Simulation summary

| compound | symmetry | case | theory | remark | result | experiment |
|---|---|---|---|---|---|---|
| tetragonal Sn₃Sr₂BaO₉ | P4/mmm | +2.4% uniaxial strain along [110], other dimensions held | optB88-vdW | - | calculated electronic band gap 0.9 eV | - |
| monoclinic WTaGe₂Si₂ | Cm | - | PET-OMAD-S (machine-learned potential) | without LO-TO splitting | ω_max(Γ) 358 cm-1 | - |
| orthorhombic ordered Mg₀.₂₅Zn₀.₇₅O | Pmm2 | -0.8% uniaxial strain along [100] | DFT-r2SCAN | - | average electron effective mass 0.25 m0 | - |
| monoclinic Ni₇PdGe₇Si | Pm | +1.6% biaxial strain in the (001) plane | DFT-PBE | - | V/N 14 Å^3/atom | - |
| tetragonal GaIn₂As₃ | I-4m2 | - | SevenNet-0 (machine-learned potential) | - | V/N 28 Å^3/atom | - |
| rhombohedral SnP₃ | R-3m | - | PET-MAD-S 1.6 (machine-learned potential) | without LO-TO splitting | ω_max(Γ) 388 cm-1 | - |
| MgZn3S4 | Pmm2 | - | DFT-PBE | - | maximum first-shell bond length around zinc 2.373 Å | - |
| orthorhombic Ta₂Ag₂P₃Cl₃ | Amm2 | - | MACE-MPA-0 (machine-learned potential) | - | lowest optical phonon frequency at Γ (imaginary shown as negative) 46.43 cm-1 | - |
| tetragonal AlFeLa₂O₆ | P4/mmm | - | DFT-PBEsol | - | density ρ 6.981 g/cm³; average nearest-neighbor distance ⟨dNN⟩ 2.041 Å; a-axis lattice constant 3.777 Å; cell parameter along the c axis 7.614 Å; first-shell ⟨d⟩ at the La site 2.671 Å | - |
| orthorhombic SnPbF₄ | C222₁ | -1% biaxial strain in the (010) plane | HSE06@PBE | - | calculated minimum direct energy gap 4.090 eV | unstrained SnPbF4 (fluorite, Fm-3m): band gap 3.5 eV (quenched to room temperature) |
| cubic SnCoNb | F-43m | -0.75% biaxial strain in the (001) plane | DFT-PBEsol | - | lowest optical phonon frequency at Γ (imaginary shown as negative) 209.2 cm-1 | - |
| tetragonal ordered AlP₀.₅As₀.₅ | P-4m2 | - | DFT-PBE | - | ε(0) 11 | - |
| orthorhombic Fe₂OSe | Cmmm | - | PET-OMat-S (machine-learned potential) | - | V/N 16 Å^3/atom | - |
| 2H-ZnS | - | - | PBE0@PBE | - | calculated electronic band gap 4.0 eV | band gap 3.91 eV (2H, 2 K, gap at Gamma) |
| tetragonal Ta₃SbSe₁₀ | P4mm | - | DFT (LDA) | - | near-Fermi-level density of states (DOS, window half-width ≈ 0.4 eV) 0.390 states/eV per atom | - |
| orthorhombic Mo₂V₁₀Sm | Immm | - | DFT-PBE | - | a-axis lattice constant 5.117 Å; b lattice parameter 8.828 Å; cell parameter along the c axis 8.902 Å | - |
| L10 FeNi | P4/mmm | +2% biaxial strain in the (001) plane | PET-OMat-S (machine-learned potential) | - | E(ε) − E(0) 5.396 meV atom⁻¹; mean in-plane stress σ∥ (positive = tensile) 3.705 GPa | - |
| LiGaVS4 | Imma | +3% biaxial strain in the (100) plane | SevenNet-l3i5 (machine-learned potential) | - | V/N 19 Å^3/atom | - |
| tetragonal TaAlPb₂O₆ | P4/mmm | +1.5% shear strain between [001] and [110] | DFT-PBEsol | doubtful: the differences between the cells may be largely numerical noise or rounding | reciprocal of the direction-averaged inverse hole effective mass 0.459 m0 | - |
| rhombohedral NbNaO₃ | R3c | +0.8% biaxial strain in the (0001) plane | DFT-PBEsol | - | ε⊥ (normal to the (0001) plane) -0.535 % | - |
| hexagonal BeF₂ | P6₂22 | - | CHGNet 0.3.0 (machine-learned potential) | - | V/N 12 Å^3/atom | volume 12.43 Å³/atom (diffraction) |
| In2PAs | P-4m2 | +2% uniaxial strain along [001] | DFT-r2SCAN | without LO-TO splitting | ω_max(Γ) 297 cm-1 | - |
| MoTe₄Br | - | two-dimensional (2D) nanosheet, +2% uniaxial strain in its plane, at right angles to a shortest lattice vector | DFT-PBEsol | without LO-TO splitting | ω_max(Γ) 287 cm-1 | - |
| Hf2Pt2S7Se | Cm | - | DFT-PBEsol | - | average electron effective mass 0.41 m0 | - |
| tetragonal NiNa₂O₂ | I4/mmm | - | DFT-PBEsol | not the ground state | V/N 14 Å^3/atom | NiNa2O2 (Cmc21): volume 11.84 Å³/atom (diffraction) |
| tetragonal PtCo₄Fe₅ | P4/mmm | - | DFT-PBEsol | - | V/N 11 Å^3/atom | - |
| cubic TiGe | F-43m | - | r2SCAN+rVV10 | - | calculated minimum direct energy gap 0.430 eV | - |
| WPt3 | I4/mmm | -2.25% biaxial strain in the (001) plane | DFT-PBE | - | lowest optical phonon frequency at Γ (imaginary shown as negative) 108.6 cm-1 | - |
| BiSbSe₃ | - | two-dimensional (2D) nanosheet, -2% uniaxial strain along a shortest lattice vector | DFT-PBE | - | calculated minimum direct energy gap 1.081 eV | - |
| orthorhombic ZrBaTe₆ | Amm2 | +1.5% biaxial strain in the (001) plane, other dimensions held | PBE+D3(BJ) | - | E(ε) − E(0) 5.245 meV atom⁻¹; mean in-plane stress σ∥ (positive = tensile) 1.781 GPa | - |
| cubic TiPbO₃ | Pm-3m | - | CHGNet 0.3.0 (machine-learned potential) | - | V/N 13 Å^3/atom | TiPbO3 (P4mm): volume 12.66 Å³/atom (90 K, diffraction) |
| tetragonal Co₃Mn | P4/mmm | - | DFT-PBEsol | - | E_f 0.1 eV atom⁻¹ | - |